Simulation summary

formula  symmetry  functional  theoretical bandgap energy [eV]  experimental value
Al₂SiTe  P3̄m1  r2SCAN+rVV10  0.2  -
AlCu₂GaTe₄  I4̄  r2SCAN+rVV10  1.0  AlCu2GaTe4 (alloy, I-42d): band gap = 1.45 eV (nanostructure)
MgMnTe₂  I4̄2d  r2SCAN  2.5  -
Rh₂Si  Pnma  r2SCAN  0.0  -